Calculated properties

Formula	Symmetry	System	Theory	Remark	Calculated band gap [eV]	experimental value
K3SmAs2S8	C2/c	geometry: r2SCAN-rVV10	an optimally tuned hybrid	4f levels left out	3.8	band gap 2.2 eV (UV/vis/NIR spectroscopy)
cesium vanadium oxide CsVO3	Pbcm	r2SCAN-optimized structure	HISS	-	5.4	optical gap 3.37 eV (powder, indirect transition, Tauc plot)
gadolinium gallium oxide Gd3Ga5O12	Ia-3d	r2SCAN-optimized structure	HSE06 hybrid DFT	-	5.2	band gap 5.66 eV (single crystal, spectroscopic ellipsometry and transmittance)
KSb	P21/c	-	r2SCAN+rVV10	-	0.9	band gap 0.9 eV
Sr2CdGe2OS6	P-421m	-	rVV10	-	2.0	band gap 2.95 eV (optical)
chalcopyrite AgFeSe2	-	r2SCAN-optimized structure	G0W0@HSE06	-	1.8	band gap 0.23 eV (chalcopyrite)
cesium thulium cadmium telluride CsTmCdTe3	Cmcm	-	r2SCAN meta-GGA	4f levels left out	1.9	band gap 2.01 eV (orthorhombic)
BaHo2ZnO5	Pnma	-	HSEsol	4f levels left out	4.7	-
α-SrAl2O4	-	r2SCAN-optimized structure	HSE06 with spin-orbit coupling	-	6.0	band gap 6.5 eV
cesium cadmium tin selenide Cs2CdSn3Se8	P212121	-	HSE06 hybrid DFT	-	2.3	band gap 2.16 eV (orthorhombic)
indium fluoride InF3	R-3c	r2SCAN-optimized structure	HLE17	-	5.6	band gap 8.2 eV
Ba(N3)2	P21/m	-	r2SCAN+D4	-	4.2	-
SrBi2Nb2O9	Cmc21	on the r2SCAN structure	G0W0@r2SCAN	-	4.0	band gap 3.43 eV (orthorhombic)
B1 LiBr	-	-	vdW-DF2	-	4.7	band gap 7.6 eV (NaCl structure)
Rb2In2(Te4O10)(TeO3)2	P-1	-	r2SCAN+rVV10	-	3.5	-
CsCu2I3	Cmcm	-	DFT (PBEsol)	-	1.9	-